How well do first-principles methods describe Ce3InC (Pm-3m)?

### Volume
| source | value | notes |
|---|---|---|
| r2SCAN meta-GGA | 25.68 Å³/atom | calculated |
| r²SCAN+rVV10 | 25.18 Å³/atom | calculated |
| lab | 26.87 Å³/atom | diffraction |